{"compound": "InGa2AlO6", "space_group": "R3", "system": "-3% biaxial strain in the (0001) plane", "method": "MACE-MPA-0 (machine-learned potential)", "strain energy Es [meV/atom]": 24.86, "half-trace of the in-plane stress tensor (compression negative) [GPa]": -13.31}
{"compound": "CdHgBr4", "system": "sheet, +0.8% uniaxial strain in its plane, at right angles to a shortest lattice vector", "method": "HSE06@PBE", "ionization energy [eV]": 7.9}
{"compound": "Ti₃VSi₄", "space_group": "No. 47", "system": "(010) in-plane biaxial strain of +1.5%", "method": "GGA-PBE", "longest V–neighbour distance in the first coordination sphere [Å]": 2.815, "perpendicular strain ε⊥ along the (010) normal [%]": -1.940}
{"compound": "WNb2", "space_group": "Fmmm", "method": "WC", "density of states within about 0.2 eV of the Fermi energy [states/eV per atom]": 0.868, "average electron speed at the Fermi level [10⁵ m/s]": 5.858}
{"compound": "PtSi", "space_group": "P63mc", "method": "PET-OMat-S (machine-learned potential)", "remark": "doubtful: it relaxed to a cell whose proportions differ from the given one's by over 8%", "formation energy [eV per atom]": -0.4, "experiment": "PtSi (Pnma): formation enthalpy = -120 kJ/mol, or -0.62 eV/atom (298.15 K)"}
{"compound": "alpha-quartz GeO2", "space_group": "P3221", "system": "+1.5% biaxial strain in the (11-20) plane", "method": "GGA-PBEsol", "electron effective mass [m₀]": 0.42}
{"compound": "Cu2InAlO4", "space_group": "C2/m", "method": "GGA-PBE", "electron effective mass [m₀]": 0.50}
{"compound": "IrCoAl₂", "space_group": "No. 225", "method": "GGA-PBE", "formation energy [eV per atom]": -0.8}
{"compound": "ZnAu₂Sb₂", "space_group": "No. 139", "method": "PET-MAD-S 1.6 (machine-learned potential)", "remark": "without LO-TO splitting", "highest optical phonon frequency at Γ [cm-1]": 157}
{"compound": "LiTaO₃", "space_group": "No. 63", "method": "DFT-LDA", "volume [Å³/atom]": 13, "experiment": "LiTaO3 (R3c): volume = 10.57 Å³/atom (293 K, diffraction)"}
{"compound": "cubic perovskite PbTiO₃", "method": "r²SCAN", "νH": 0.271, "aggregate compressional wave velocity VP [km/s]": 6.394, "polycrystalline transverse sound velocity [km/s]": 3.586, "Debye temperature from elastic constants [K]": 517.2, "experiment": "PbTiO3 (perovskite, P4mm): Poisson's ratio = 0.2 (ceramic, approximate); PbTiO3 (P4mm): Debye temperature = 337 K (polycrystal, calorimetric, specific heat)"}
{"compound": "InAlN2", "space_group": "P3m1", "system": "-1% biaxial strain in the (0001) plane", "method": "PBE+D3", "calculated minimum direct band gap [eV]": 0.875, "experiment": "Al0.5In0.5N (alloy, wurtzite, P63mc): optical gap = 2.56 eV (film, sputtered on sapphire, degenerate n-type 10^20-10^21 cm-3, Burstein-Moss shifted)"}
{"compound": "Ba2SnZrO6", "space_group": "P4/mmm", "method": "AM05", "bulk elastic modulus [GPa]": 146}
{"compound": "SnGe", "space_group": "No. 44", "system": "(100) in-plane biaxial strain of +1.2%", "method": "GFN1-xTB (tight binding)", "strain energy Es [meV/atom]": 1.372, "half-trace of the in-plane stress tensor (compression negative) [GPa]": 0.762}
{"compound": "BaTiNi2Sb2", "space_group": "R3m", "system": "-1% uniaxial strain along [0001]", "method": "GGA-PBE", "calculated bandgap energy [eV]": 0.0}
{"compound": "CsCl-type CoSi", "space_group": "Pm-3m", "system": "+2.4% biaxial strain in the (111) plane", "method": "GGA-PBE", "total magnetic moment per atom [μB/atom]": 0.3}
{"compound": "MgZnO₂", "space_group": "No. 12", "method": "MACE-MPA-0 (machine-learned potential)", "volume [Å³/atom]": 10}
{"compound": "Li₂ZrWO₆", "space_group": "No. 146", "system": "-1.5% equibiaxial strain in (0001), other strain components zero", "method": "GGA-PBEsol", "remark": "doubtful: the result may have an error that comes from the set-up or the analysis", "electron effective mass [m₀]": 1.20}
{"compound": "Mn₂NiGaN", "space_group": "No. 123", "method": "DFT-LDA", "total magnetic moment per atom [μB/atom]": 0.6}
{"compound": "SnMoS₄", "space_group": "No. 156", "method": "DFT-LDA", "density of states within about 0.2 eV of the Fermi energy [states/eV per atom]": 0.224}
{"compound": "TaNbN2", "space_group": "C2/m", "system": "-1.5% biaxial strain in the (001) plane", "method": "GGA-PBEsol", "cell parameter a [Å]": 12.00, "b lattice parameter [Å]": 2.906, "unit-cell edge length c [Å]": 5.144, "theoretical density [g/cm³]": 12.26, "mean nearest-neighbor separation [Å]": 2.163, "shortest N–neighbor distance in the first coordination shell [Å]": 2.155}
{"compound": "Ga₅ScN₆", "space_group": "No. 156", "method": "GGA-PBEsol", "electron effective mass [m₀]": 0.19}
{"compound": "Al₃P₂Sb", "space_group": "No. 44", "method": "r²SCAN0", "calculated bandgap energy [eV]": 2.3}
{"compound": "Cd4HgSe5", "space_group": "P3m1", "system": "+1.2% biaxial strain in the (0001) plane", "method": "r²SCAN", "perpendicular strain ε⊥ along the (0001) normal [%]": -1.089}
{"compound": "MnFePtPd", "space_group": "No. 47", "system": "under an applied pressure of 10 GPa", "method": "GGA-PBEsol", "cell parameter a [Å]": 3.622, "b lattice parameter [Å]": 3.767, "unit-cell edge length c [Å]": 3.780, "theoretical density [g/cm³]": 13.27, "mean nearest-neighbor separation [Å]": 2.613, "shortest Fe–neighbor distance in the first coordination shell [Å]": 2.613}
{"compound": "Ti3Ag", "space_group": "Pm-3m", "system": "+1% biaxial strain in the (001) plane", "method": "GGA-PBEsol", "remark": "doubtful: differences from other cells or methods may come from unequal k-meshes, smearings or other settings", "maximum local spin moment [μB]": 0.001}
{"compound": "Li2AgCl3", "space_group": "Immm", "method": "PW91", "orientationally averaged effective hole mass (harmonic average) [m₀]": 1.355}
{"compound": "In2Ga2Al3As7", "space_group": "I-4m2", "method": "r²SCAN", "volume [Å³/atom]": 24}
{"compound": "Al₂Ga₂AsPSb₂", "space_group": "No. 6", "method": "DFT-LDA", "calculated bandgap energy [eV]": 0.0}
{"compound": "TiSi", "space_group": "No. 65", "method": "PET-OMAD-S (machine-learned potential)", "volume [Å³/atom]": 14}
{"compound": "InBPSb", "space_group": "No. 25", "method": "r²SCAN+rVV10", "calculated bandgap energy [eV]": 0.0}
{"compound": "KAuS", "space_group": "No. 63", "system": "[001] axis strained by -2.4%, remaining dimensions unchanged", "method": "GGA-PBEsol", "remark": "without LO-TO splitting", "highest optical phonon frequency at Γ [cm-1]": 334}